Calculated properties

InB3N4 (Imm2, no. 44), under 3 GPa pressure / optB88-vdW / calculated band gap: 0.78 eV
CdI2-type vanadium dichloride / HSEsol (remark: not the ground state) / calculated band gap: 3.67 eV
cubic lanthanum scandate / GGA-PBEsol / calculated band gap: 2.76 eV [experiment: LaScO3 (Pnma): band gap = 6.0 eV (onset of optical conductivity)]
Zr2Ti2CN3 (R3m, no. 160) / TPSS / calculated band gap: 0.00 eV
SnMoO5 (Amm2, no. 38) / r2SCAN+D3(BJ) / calculated band gap: 0.00 eV
In3Ga3As4Sb2 (P3m1) / GGA-PBE / calculated band gap: 0.00 eV
InGaAs2 (R3m, no. 160), keeping the InGaP2 lattice / HSE06 / calculated band gap: 0.86 eV [experiment: Ga0.5In0.5As (alloy): band gap = 0.8 eV (polycrystal, 100 K, direct, n = 5e16 to 2.5e18 cm-3, photoconductivity)]
monoclinic KO3Cl, shear strain of +1.5% between the [100] and [010] directions / GGA-PBEsol / calculated band gap: 5.43 eV [experiment: unstrained KO3Cl (P21/m): band gap = 8.0 eV (reflection and photoemission yield spectra)]
cubic LAO, -1.2% (111) biaxial strain / HSE06@PBE / calculated band gap: 5.18 eV [experiment: unstrained LaAlO3 (perovskite): band gap = 5.6 eV (d-state bandgap)]
NbCr3C4 (C2/m), spins alternating (010) planes / rev-vdW-DF2 / calculated band gap: 0.00 eV
KMgYH6 (P3m1, no. 156) / rSCAN / calculated band gap: 2.29 eV
NbTiSi4 (Amm2), on the lattice of HfTiSi4 / GGA-PBEsol / calculated band gap: 0.00 eV
TaNb2N3 (R32, no. 155) / GGA-PBEsol / calculated band gap: 0.00 eV
AuCu2Sn (Pmmn, no. 59), shear strain of +3.38% between the [001] and [010] directions / LDA / calculated band gap: 0.00 eV
LaYO3 (P3m1) / GW (G₀W₀@PBE) / calculated band gap: 5.91 eV
LiAlS2 (R3m) / PBE+D3(BJ) / calculated band gap: 1.66 eV